First-principles data

Formula  Symmetry  System  Functional  Remark  Result  lab value
NbIr  P21/m  -  SOGGA11  -  V/N 16.2 Å³ per atom  NbIr (P4/mmm): volume = 15.65 Å³/atom (diffraction)
Fe-Co-Mn-Ni compound Fe$_{2}$CoMn$_{2}$Ni  P4mm, #99  on the lattice of Fe2CoPt2Ni  HSE06 hybrid DFT  -  theoretical E$_{gap}$ 0.00 eV  -
tin silicide (SnSi$_{3}$)  Cm, #8  +3% biaxial strain in the (001) plane  SevenNet-0 (machine-learned potential)  -  energy difference ΔE with respect to the unstrained lattice 13.79 meV per atom; ⟨σ$_{∥}$⟩ (tension positive) 3.022 GPa  -
TaWSe$_{3}$Te  P3m1, #156  -1.5% biaxial strain in the (0001) plane  r2SCAN+rVV10  -  DOS near E$_{F}$ (about ±0.2 eV) 0.574 states/eV per atom; energy difference ΔE with respect to the unstrained lattice 7.070 meV per atom; ⟨σ$_{∥}$⟩ (tension positive) -3.160 GPa  -
Sc-Zr-Ru-Cu compound ScZrRuCu  P4mm, #99  -  HSE12  -  theoretical E$_{gap}$ 0.00 eV  -
scandium gallium nitride (ScGa$_{4}$N$_{5}$)  I4/m, #87  -  DFT (PBEsol)  without LO-TO splitting  top zone-centre optical mode 636 cm-1  -
Au$_{2}$BrI  P$\bar{4}$2$_{1}$m, #113  at 0.5 GPa  DFT-LDA  without LO-TO splitting  top zone-centre optical mode 237 cm-1  -
Ti-Nb-Ga compound TiNbGa$_{6}$  P4/mmm, #123  -  HSE06 hybrid DFT  -  formation energy per atom -0.41 eV atom⁻¹  -
Ni4AgSb  C2/m  -  MACE-MPA-0 (machine-learned potential)  without LO-TO splitting  top zone-centre optical mode 222 cm-1  -
Pb2CdSnTe4  P4mm  -2.4% biaxial strain in the (110) plane  PET-OMAD-S (machine-learned potential)  -  V/N 29.9 Å³ per atom  -
Mg$_{3}$ZnSi$_{2}$O$_{8}$  R$\bar{3}$m, #166  -  SevenNet-l3i5 (machine-learned potential)  -  formation energy per atom -2.54 eV atom⁻¹  -
In2Al2PAs3  Cm  -  DFT-LDA  -  formation energy per atom -0.36 eV atom⁻¹  -
BN (boron nitride)  Fmm2, #42  -  DFT-LDA  -  lowest ω$_{opt}$(Γ) (< 0 if imaginary) 760.4 cm-1  -
TiVPd2Si4  P4/mmm  -  r2SCAN meta-GGA  -  formation energy per atom -0.38 eV atom⁻¹  -
In2Te5  C2/m  -  DFT-LDA  -  K$_{0}$ 32 GPa  -
YAgO2  P2/m  -  r2SCAN meta-GGA  -  lowest ω$_{opt}$(Γ) (< 0 if imaginary) -97.49 cm-1; ε$_{∞}$ (isotropic average) 4.673; orientationally averaged refractive index in the long-wavelength limit 2.162  -